Simulation summary

## Zn$_{3}$Mg$_{3}$Se$_{5}$Te (space group P3m1)
LAK results
remark: doubtful: it includes the strain energy of another functional's geometry
E$_{f}$: -1.09 eV/atom

## AuZr$_{2}$Y (space group P4mm), using the YZr$_{2}$Ni cell parameters
DFT-HSE06 results
calculated bandgap: 0.00 eV

## ZnInF5 (space group C2/c)
MGGAC results
calculated bandgap: 4.21 eV

## V4CoTiHf2Ge4 (space group No. 38), at 15 GPa
PET-OMat-S (machine-learned potential) results
remark: without LO-TO splitting
maximum zone-center phonon frequency (no LO-TO splitting): 367 cm-1

## GaCuMn (space group P6$_{3}$/mmc), (11$\bar{2}$0)-plane biaxial strain: +2.4%
DFT-PBEsol results
magnetization M: 0.97 μB per atom

## Ga$_{2}$SrB$_{2}$N (space group I4/mmm), at a pressure of 5 GPa
mBEEF results
cell volume per atom: 13.0 Å³/atom

## AuNiTi$_{2}$ (space group P4mm)
DFT (LDA) results
elastic stiffness coefficient c$_{13}$: 155.9 GPa
elastic stiffness coefficient c$_{33}$: 242.8 GPa
elastic stiffness coefficient c$_{44}$: 106.4 GPa
VRH Poisson's ratio: 0.325
polycrystalline P-wave velocity: 5.265 km s⁻¹
v$_{t}$ (polycrystal): 2.679 km s⁻¹

## VMgGe (space group P4/nmm), at a pressure of 4 GPa
PET-MAD-S 1.6 (machine-learned potential) results
remark: without LO-TO splitting
maximum zone-center phonon frequency (no LO-TO splitting): 320 cm-1

## Mn$_{3}$Nb$_{2}$Sc (space group P4/mmm)
DFT-PBEsol results
minimum optical phonon frequency ω$_{min}$ at the Γ point (imaginary modes negative): 84.07 cm-1

## TaNbMoP3 (space group Cm)
DFT-PBEsol results
intrinsic resistivity at 300 K: 20.6 micro-ohm cm

## HgLi$_{2}$Se$_{2}$ (space group I4/mmm)
sX-LDA results
calculated bandgap: 0.84 eV

## Hf$_{2}$NaN$_{3}$ (space group P$\bar{3}$m1), (0001)-plane biaxial strain: +1%
DFT-HSE06 results
minimum optical phonon frequency ω$_{min}$ at the Γ point (imaginary modes negative): 68.32 cm-1

## Ba2LaRuO6 (space group R-3)
DFT-HSE06 results
remark: not the ground state
largest local spin magnetic moment μ$_{spin}$: 1.887 μB
measured: Ba2LaRuO6 (P-1): ordered moment = 1.96 μB (powder, for Ru, neutron diffraction)

## Hf$_{3}$Si$_{4}$C$_{7}$ (space group R3m)
SevenNet-0 (machine-learned potential) results
minimum optical phonon frequency ω$_{min}$ at the Γ point (imaginary modes negative): 32.56 cm-1

## TaZnAl2 (space group P4/mmm)
DFT-r2SCAN results
in-plane ρ$_{0}$ × λ (⊥ c): 10.57 10⁻¹⁶ Ω m²
ρλ along the c-axis: 10.94 10⁻¹⁶ Ω m²

## AlZnAsTe (space group R3m)
DFT (LDA) results
cell volume per atom: 24.7 Å³/atom

## In$_{3}$ScS$_{6}$ (space group R3)
DFT-r2SCAN results
remark: doubtful: two programs disagree under PBEsol
CBM effective mass: 0.49 m₀

## Fe$_{4}$Y$_{2}$Si$_{3}$Ge (space group Amm2), (001)-plane biaxial strain: +2.4%
WC results
electronic density of states near the Fermi level (within about 0.2 eV): 0.715 states/eV per atom

## Ga$_{4}$N$_{3}$As (space group P3m1), (10$\bar{1}$0)-plane biaxial strain: +1.5%
DFT-r2SCAN results
intrinsic resistivity at 300 K: 28.3 micro-ohm cm

## AlCdAgSe$_{3}$ (space group Cm)
PET-OMat-S (machine-learned potential) results
compression modulus: 48 GPa

## Ca3SnSe4 (space group Pm-3m)
DFT (LDA) results
elastic Debye temperature θ$_{D}$: 304.0 K

## Na2Ga2OSe3 (space group C2), +1% uniaxial strain along [010], other dimensions held
DFT-PBEsol results
static dielectric constant ε$_{0}$: 11.6

## Al$_{3}$GaP$_{3}$Sb (space group P3m1)
DFT (LDA) results
E$_{f}$: -0.38 eV/atom

## Zn$_{3}$MgS$_{2}$Se$_{2}$ (space group Amm2)
DD-RSH-CAM results
calculated E$_{g}$^dir: 3.548 eV

## Ag$_{3}$PdSc$_{4}$ (space group P4/mmm)
DFT (LDA) results
electronic density of states near the Fermi level (within about 0.2 eV): 0.858 states/eV per atom

## Al$_{2}$ZrHf (space group Amm2)
DFT-r2SCAN results
cell volume per atom: 19.2 Å³/atom

## YCuSi (space group P-6m2)
DFT-HSE06 results
calculated bandgap: 0.00 eV

## Ta$_{2}$Ca$_{2}$BaO$_{8}$ (space group R3m)
WC results
CBM effective mass: 0.45 m₀

## AlTa$_{8}$ (space group I4/mmm)
WC results
electronic density of states near the Fermi level (within about 0.2 eV): 1.054 states/eV per atom

## PtYbSb (space group F$\bar{4}$3m)
DFT-r2SCAN results
remark: doubtful
electronic density of states near the Fermi level (within about 0.4 eV): 5.617 states/eV per atom

## RbFr$_{2}$H$_{3}$ (space group I4/mmm)
HSEsol+SOC results
calculated E$_{g}$^dir: 2.857 eV

## BiCa$_{4}$S$_{2}$Br (space group I4/mmm)
DFT-PBEsol results
E$_{f}$: -1.70 eV/atom